Lu2Si2O7 in Fd-3m by OFR2 => volume 9.8 Å³ per atom [experimental value: Lu2Si2O7 (C2/m): volume 12.51 Å³/atom (293 K, diffraction)]
BaAlZn2Ga2 in P-3m1 by PET-OMat-S (machine-learned potential) (remark: doubtful: the cell is unstable against strain in DFT) => elastic constant C11 69.98 GPa, elastic constant C12 41.61 GPa, elastic constant C13 28.42 GPa, elastic constant C33 68.47 GPa, elastic constant C44 -97.79 GPa
rhombohedral SrLi4As2 in No. 166 by PBEsol (remark: without LO-TO splitting) => top optical phonon 427 cm⁻¹
CaPbSe2 in R-3m by HLE17 => calculated smallest direct gap 2.228 eV
monoclinic CsH2N in No. 8, (100) in-plane biaxial strain of -1% by vdW-DF2 => energy relative to the unstrained cell 0.436 meV/atom, mean in-plane stress, positive in tension -0.257 GPa
TiCu4Al in F-43m by HSEsol => density of states within about 0.2 eV of the Fermi level 0.572 states/eV per atom
21R-silicon carbide in No. 160 by PET-MAD-S 1.6 (machine-learned potential) => volume 10.4 Å³ per atom [experimental value: SiC (P3m1): volume 10.33 Å³/atom (diffraction)]
cubic InPdRuMg in No. 216, (111) in-plane biaxial strain of -2.4% by PBEsol+DMFT => calculated band gap 0.00 eV
rhombohedral HfLa2BaO6 in No. 146 by rMGGAC => mean electron mass 0.70 electron masses
cubic AuV2Ti in No. 216 by SevenNet-0 (machine-learned potential) (remark: without LO-TO splitting) => top optical phonon 168 cm⁻¹
AgPtPd2 in P4/mmm, on the lattice of MgPtPd2 by HSE06 => calculated band gap 0.00 eV
BaSi2 in P4332, -1% biaxial strain in the (111) plane by r2SCAN => calculated smallest direct gap 0.167 eV [experimental value: BaSi2 (Pnma): smallest direct gap 1.39 eV (film, 500 nm, 295 K, direct absorption edge from photocurrent spectrum)]